Calculated properties

formula, symmetry, method, volume [Å³ per atom], expt.
Sr3Mg5Hg6Te2, R-3m, r2SCAN+rVV10, 26, -
BaNi2Si2, I4/mmm, r2SCAN, 19, BaNi2Si2 (Cmcm): volume 19.70 Å³/atom (diffraction)